Crystal  Symmetry  System  lab value  Theory  Remark  Calculated band gap Eg [eV]
Zr6CBi  R-3  -  -  HISS  -  0.00
Sn2VSe5Te  P3m1  -  -  DFT-LDA  -  0.00
Co5NiCu4  P3m1  -  -  HSE06 hybrid DFT  -  0.00
Ga3AlSe3S  P3m1  -0.75% biaxial strain in the (0001) plane  -  DFT-LDA  -  1.21
Ni5TlAs  P4/mmm  -  -  DFT-LDA  -  0.00
TaVO5  Pmc2_1  -  -  HSE06 hybrid DFT  -  3.00
BaRhSO6  P312  +0.75% shear strain between [0001] and [11-20]  -  AM05  doubtful: the cells may differ in a second way, such as a distortion that only some of them made, so their differences needn't come from the stated change  0.00
CsCl-type CsBr  Pm-3m  -1.6% biaxial strain in the (110) plane  unstrained CsBr (Pm-3m): band gap = 7.3 eV  evGW0@r²SCAN  -  7.32
Cu2Co3In3  P-62m  -  -  optPBE-vdW  -  0.00
In7GaSe4S4  P3m1  +1.5% uniaxial strain along [0001], other dimensions held  -  vdW-DF  -  0.84
K3In2Br5  I4/mmm  -2.4% biaxial strain in the (100) plane  -  GW (G₀W₀@r²SCAN)  -  2.81
PbSn4CdSe6  P2/m  -  -  HSE06 hybrid DFT  -  0.00
Cr3Pt13  Amm2  -  -  HISS  not the ground state  0.00
Sr2Ca2Sb2Se  I4/mmm  on the lattice of Ba2Ca2Sb2Se  -  HSE06 hybrid DFT  -  1.51
Ti4CoNiAl5  Pm  -1% biaxial strain in the (010) plane  -  HSE06 hybrid DFT  -  0.00
Pt5Au  Cmmm  on the lattice of Pt5Ni  -  DFT (PBEsol)  -  0.00
UCo5Si3  P4/mmm  -  -  HSE03  -  0.00
GeI3F  Pnma  at 4.5 GPa  -  B3PW91  -  3.06
BBr3  P6_3/m  at 8 GPa  -  HSE06+D3  -  4.11
C4H5IN2O  P-1  at 2 GPa  -  PBE0-1/3  -  5.92
Ge2Se5  C2/m  -  -  GW (G₀W₀@HSE06)  -  1.67
Zr2Pt2Se5Te3  P3m1  +2.4% biaxial strain in the (0001) plane  -  r²SCAN+D3(BJ)  -  0.00
NaLi3Au4Br8  R-3m  -  -  DFT (PBEsol)  -  2.50
Pb3Hg3SeTe5  Cm  -  -  HSE06 hybrid DFT  -  1.02